Computed values

Q: What does vdW-DF2 give for orthorhombic TaMo3S8 (#44) (remark: doubtful: it includes the strain energy of another functional's geometry)?
A: The E_form is -1.00 eV/atom.

Task: estimate the PBEsol result for monoclinic Pb2SiGe2 (#8).
Answer: E_form 0.27 eV/atom

Task: estimate the HSE06 result for orthorhombic Mo3Rh4Ir (#35) (remark: doubtful: it includes the strain energy of another functional's geometry).
Answer: E_form -0.15 eV/atom

Task: estimate the PBEsol result for cubic Cs2AgIrCl6 (#225).
Answer: E_form -1.17 eV/atom

Task: estimate the vdW-DF2 result for MnFe3Al2 (Cmmm) (remark: doubtful: it includes the strain energy of another functional's geometry).
Answer: E_form -0.22 eV/atom

Task: estimate the PET-OMAD-S (machine-learned potential) result for rhombohedral TiSiC2 (#160) (ordered R3m structure with 38% unlike-atom pairs).
Answer: E_form -0.09 eV/atom

Task: estimate the HSE06 result for tetragonal CaRuFeP2 (#119) (remark: doubtful: it includes the strain energy of another functional's geometry).
Answer: E_form -0.68 eV/atom

Q: What does SCAN give for cubic PdCu4Sn (#216) (remark: doubtful: it includes the strain energy of another functional's geometry)?
A: The E_form is -0.05 eV/atom.

Task: estimate the HSE06 result for Ag2CdSiSe2Te2 (Fmm2).
Answer: E_form -0.36 eV/atom

Q: What does vdW-DF2 give for triclinic Ag3AuO6 (#1)?
A: The E_form is -0.28 eV/atom.

Task: estimate the r2SCAN result for tetragonal Pd12AuGe3 (#123).
Answer: E_form -0.27 eV/atom

Task: estimate the PBEsol result for orthorhombic Cd4S3Se (#26).
Answer: E_form -0.60 eV/atom

Q: What does PBEsol give for tetragonal YSc2InC (#123)?
A: The E_form is -0.66 eV/atom.

Q: What does r²SCAN+D3(BJ) give for monoclinic C8H4Sb2 (#14)?
A: The E_form is 0.45 eV/atom.

Task: estimate the SOGGA11 result for orthorhombic Li6Cu2In (#71).
Answer: E_form -0.24 eV/atom

Q: What does SevenNet-0 (machine-learned potential) give for cubic ErMg2La (#225)?
A: The E_form is -0.09 eV/atom.

Q: What does WC give for orthorhombic ZrTaAg8 (#65) (remark: doubtful: it includes the strain energy of another functional's geometry)?
A: The E_form is 0.08 eV/atom.

Task: estimate the vdW-DF-C09 result for WAs2 (C2/m) (remark: doubtful: it includes the strain energy of another functional's geometry).
Answer: E_form 0.54 eV/atom

Q: What does SCAN+rVV10 give for AmO2 (I41/amd) (remark: doubtful: it includes the strain energy of another functional's geometry)?
A: The E_form is -3.05 eV/atom.
Measurements on AmO2 (Fm-3m) find a formation enthalpy of -932.3 kJ/mol (298 K, solution calorimetry).

Q: What does HSE06 give for rhombohedral ZnIn4As4S (#160)?
A: The E_form is -0.43 eV/atom.

Q: What does RPA@r²SCAN give for rhombohedral NbGaO2 (#166)?
A: The E_form is -1.76 eV/atom.

Task: estimate the r2SCAN result for CaPdSb (P63/mmc).
Answer: E_form -0.95 eV/atom

Task: estimate the TM result for orthorhombic NiPtSi2 (#26).
Answer: E_form -0.65 eV/atom

Q: What does LDA give for Rb2NbCl6 (Fm-3m) (remark: doubtful: it includes the strain energy of another functional's geometry)?
A: The E_form is -1.83 eV/atom.
As measured, Rb2NbCl6 (Fm-3m) has a formation enthalpy of -1619 kJ/mol.

Q: What does PET-OMat-S (machine-learned potential) give for TiRu2RhAl2 (P4mm)?
A: The E_form is -0.82 eV/atom.

Task: estimate the PBEsol result for rhombohedral AcCuF6 (#166) (remark: not the ground state).
Answer: E_form -2.78 eV/atom

Task: estimate the PBEsol result for PbGe2H6 (C2/m).
Answer: E_form 0.27 eV/atom

Q: What does PBEsol give for orthorhombic VMnCoCu (#47) (remark: doubtful)?
A: The E_form is -0.04 eV/atom.

Q: What does PET-MAD-S 1.6 (machine-learned potential) give for rhombohedral GaAl2B2Sb5 (#160)?
A: The E_form is 0.13 eV/atom.

Task: estimate the PBEsol result for hexagonal Ni6ZnPb (#187).
Answer: E_form 0.02 eV/atom

Q: What does HSE06 give for orthorhombic K3AgH4 (#44)?
A: The E_form is -0.10 eV/atom.

Q: What does PBEsol give for rhombohedral Ta6Zr6PdPt3 (#146)?
A: The E_form is -0.42 eV/atom.